Pt₅CoFe₄ (P4/mmm), under uniaxial strain of -1.5% in the [100] direction / PBEsol / lattice constant c: 18.75 Å / density: 15.79 g/cm³ / mean distance to the nearest neighbour: 2.634 Å / shortest distance from Pt to its first shell of neighbours: 2.631 Å / longest distance from Pt to its first shell of neighbours: 2.677 Å / mean transverse strain: 0.369 %
Li3AgMn2O6 (C2/m) / PBE+U / calculated gap between filled and empty bands at the mesh's k-points, which can be wider than the band gap (0 if under 0.1 eV): 0.94 eV
Pu2C3-type Y₂C₃ / PBE / density of states within about 0.4 eV of the Fermi level: 0.359 states/eV per atom
1T-HfS₂ / r²SCAN / calculated smallest direct gap: 1.867 eV
InBNSb (P3m1) / LDA / elastic constant C33: 248.9 GPa / elastic constant C44: 32.29 GPa / Poisson's ratio (Hill average): 0.287 / longitudinal speed of sound in a polycrystal: 5.139 km/s / transverse speed of sound in a polycrystal: 2.809 km/s / elastic Debye temperature: 364.5 K
ReMo₃S₈ (P6̄m2), (0001) plane strained biaxially by +1.5% / PBE+D3(BJ) / strain normal to the (0001) plane: -0.616 %
WNbS₂Se₂ (P3m1) / r²SCAN / density of states within about 0.2 eV of the Fermi level: 0.448 states/eV per atom
Ta₄ZrC₅ (R3̄m) / PET-MAD-S 1.6 (machine-learned potential) / shear modulus (Hill average): 148.5 GPa / Young's modulus (Hill average): 371.2 GPa / elastic constant C11: 440.4 GPa / elastic constant C12: 136.9 GPa / elastic constant C13: 176.4 GPa / elastic constant C33: 371.6 GPa; vs experiment: Ta0.8Zr0.2C (alloy, Fm-3m): Young's modulus = 520 GPa (nanoindentation); Ta4ZrC5 (Fm-3m): shear modulus = 178 GPa (298 K, about 91% dense)
AgMg₁₄Sb (P6̄m2) / TPSS / calculated band gap: 0.00 eV
Ba₂H₃NO₆ (P6̄2m), under uniaxial strain of -1% in the [0001] direction / PET-MAD-S 1.6 (machine-learned potential) / energy relative to the unstrained cell: 0.338 meV/atom / uniaxial stress, positive in tension: -0.821 GPa
In (Im3̄m) / PBEsol / volume: 25.5 Å³/atom; vs experiment: In (I4/mmm): volume = 25.49 Å³/atom (diffraction)
Ga4S3Te3 (C2/m) / r²SCAN+rVV10 / calculated band gap: 0.00 eV
Ga₅BP₆ (Cm) / PBEsol / mean electron effective mass: 0.31 m_e
InS (P6₃/mmc), lattice fixed to that of InSe / rev-vdW-DF2 / shear modulus (Hill average): 9.32 GPa / Young's modulus (Hill average): 20.76 GPa / elastic constant C11: 50.77 GPa / elastic constant C12: 9.66 GPa / elastic constant C13: 0.44 GPa
P₃Sb (Pm) / PET-OMat-S (machine-learned potential) (remark: doubtful: it relaxed to a cell whose proportions differ from the given one's by over 8%) / formation energy: 0.11 eV/atom
Pd₄LaCaAs₄ (C2/m) / SevenNet-l3i5 (machine-learned potential) / shear modulus (Hill average): 11.99 GPa / Young's modulus (Hill average): 34.51 GPa / Poisson's ratio (Hill average): 0.439 / longitudinal speed of sound in a polycrystal: 3.803 km/s / transverse speed of sound in a polycrystal: 1.255 km/s / elastic Debye temperature: 157.4 K